First-principles data

With DFT (PBEsol), we obtain for L1₂-ordered AgPt3 a mean density of states in a window of roughly ±0.2 eV centred on EF of 0.911 states/eV per atom and an average band velocity magnitude at EF of 4.309 10⁵ m/s.

Calculations on tetragonal GeSi3 [P-4m2, no. 115] with DFT (PBEsol) yield a calculated band gap of 0.24 eV.

Calculations on orthorhombic LiMoPO5 [Pnma, no. 62] with DFT-LDA yield a mean density of states in a window of roughly ±0.4 eV centred on EF of 0.272 states/eV per atom, a spin polarisation in the vicinity of the Fermi level of 11.58 % and a maximum site-projected spin moment of 0.758 Bohr magnetons.

With DFT (PBE), we obtain for hexagonal-diamond Ge [P63/mmc, no. 194] (+1.5% (0001) biaxial strain, out-of-plane dimension fixed) (remark: doubtful; without LO-TO splitting) an ω_max(Γ) of 274 cm-1. In the lab, unstrained Ge (4-layer polytype, P63/mmc) shows a highest zone-centre phonon of 299 cm⁻¹ (powder, Raman).

With GFN1-xTB (tight binding), we obtain for B20 CoSi [P213, no. 198] ([110] axis strained uniaxially by -3%) a strain-induced change in total energy of 6.638 meV/atom and a uniaxial normal stress (compression negative) of -6.183 GPa.

With PBE+D3, we obtain for Al2PSb [P-4m2] a lowest ω_opt(Γ) (< 0 if imaginary) of 95.38 cm-1.

With DFT (PBEsol), we obtain for rhombohedral GaAlP2 [R3m, no. 160] (-0.75% (11-20) biaxial strain) a V/N of 20.1 A^3/atom.

With GFN1-xTB (tight binding), we obtain for triclinic TaNbW2S8 [P1, no. 1] (-3% (100) biaxial strain, out-of-plane dimension fixed) (remark: doubtful: the average over energy may be far from the value at the Fermi level itself, and can even change the other way) a mean density of states in a window of roughly ±0.4 eV centred on EF of 0.568 states/eV per atom.

Calculations on a sheet of Pd5AlI2 (+1.5% uniaxial strain in its plane, at right angles to a shortest lattice vector) with MACE-MPA-0 (machine-learned potential) (remark: without LO-TO splitting) yield an ω_max(Γ) of 245 cm-1.

With r2SCAN meta-GGA, we obtain for Li2TaNbSe6 [P4/m] a mean density of states in a window of roughly ±0.2 eV centred on EF of 0.211 states/eV per atom.

Calculations on orthorhombic HfZr3N4 [Cmmm, no. 65] with r2SCAN meta-GGA yield a mean density of states in a window of roughly ±0.2 eV centred on EF of 0.325 states/eV per atom.

With DFT (PBE), we obtain for trigonal WMoN2 [P-3m1, no. 164] (+0.8% (0001) biaxial strain) a V/N of 10.3 A^3/atom.

Calculations on trigonal ScBN2 [P3m1, no. 156] (in the unit cell of InBN2) with vdW-DF (remark: doubtful) yield a conduction-band effective mass of 1.17 m0.

With DFT (PBEsol), we obtain for AlBN2 [P-4m2] a conduction-band effective mass of 0.42 m0.

Calculations on hcp Zn [P63/mmc] (-2% uniaxial strain along [0001]) with PBE+D3(BJ) yield a mean density of states in a window of roughly ±0.2 eV centred on EF of 0.187 states/eV per atom, an average band velocity magnitude at EF of 14.23 10⁵ m/s and a uniaxial normal stress (compression negative) of -2.150 GPa.

With DFT (PBE), we obtain for rhombohedral AgFeOTe [R3m, no. 160] (remark: not the ground state) a V/N of 19.7 A^3/atom.

Calculations on graphite (C) [P63/mmc, no. 194] with GFN1-xTB (tight binding) yield a lowest ω_opt(Γ) (< 0 if imaginary) of 21.66 cm-1.

With PET-OMat-S (machine-learned potential), we obtain for SnC [P63mc] (-1.5% uniaxial strain along [1-100]) a strain-induced change in total energy of 2.625 meV/atom and a uniaxial normal stress (compression negative) of -3.437 GPa.

Calculations on w-BN (+0.8% (10-10) biaxial strain) with r2SCAN+D3(BJ)-ATM yield a strain-induced change in total energy of 2.462 meV/atom and an average in-plane stress (tensile positive) of 8.270 GPa.

Calculations on a sheet of CaSn3O4 (biaxial in-plane strain ε = +3%) with DFT (PBE) (remark: doubtful) yield a strain-induced change in total energy of 9.797 meV/atom.

With r2SCAN meta-GGA, we obtain for monoclinic Ag2NiV2F14 [C2/m, no. 12] a calculated gap between occupied and unoccupied bands at the sampled k-points (may overestimate the band gap, reported as 0 below 0.1 eV) of 0.00 eV.

With PBE0@PBE, we obtain for monoclinic Sn3GeO8 [C2/m, no. 12] a calculated smallest valence-to-conduction band gap at the same k-point of 3.404 eV.

Calculations on rhombohedral FeScO3 [R32, no. 155] (in the unit cell of FeGaO3) with r2SCAN meta-GGA yield a calculated smallest valence-to-conduction band gap at the same k-point of 1.964 eV.

Calculations on orthorhombic WMoCo5Ir [Amm2, no. 38] with r2SCAN meta-GGA yield a magnetization M of 0.46 μ_B/atom.

With DFT-LDA, we obtain for cubic PbSrHf2O6 [Fm-3m, no. 225] (in the unit cell of PbSrTi2O6) a lowest ω_opt(Γ) (< 0 if imaginary) of -258.0 cm-1, an average electronic part of the relative permittivity of 5.612, an orientationally averaged refractive index in the long-wavelength limit of 2.369 and a double refraction (ne − no) of 0.000.

With MACE-MPA-0 (machine-learned potential), we obtain for tetragonal Ba2FeTaO6 [P4/mmm, no. 123] (9 GPa) a V/N of 13.2 A^3/atom.

Calculations on monoclinic Mg3GeO4 [Cm, no. 8] (+3% (010) biaxial strain) with HSE06@PBE yield a calculated band gap of 2.83 eV.

Calculations on hexagonal MgS [P63mc, no. 186] (4.5 GPa) with CHGNet 0.3.0 (machine-learned potential) yield a V/N of 21.4 A^3/atom. In experiments on MgS (Fm-3m) at ambient pressure, the volume is 17.61 Å³/atom (diffraction).

With DFT (PBEsol), we obtain for monoclinic Ga2Al2N3As [Pm, no. 6] a formation energy per atom of -0.61 eV/atom.

Calculations on monoclinic SnGe10Si [Pm, no. 6] (shear strain of +2.25% between the [001] and [010] directions) with DFT (PBE) yield a mean density of states in a window of roughly ±0.4 eV centred on EF of 0.053 states/eV per atom.

With revPBE, we obtain for hexagonal Ti6BSnSi [P-6, no. 174] a V/N of 16.1 A^3/atom.

Calculations on CuIn5Se8 [P-42m] (-2% biaxial strain in the (001) plane) with PET-OMAD-S (machine-learned potential) yield a V/N of 26.7 A^3/atom.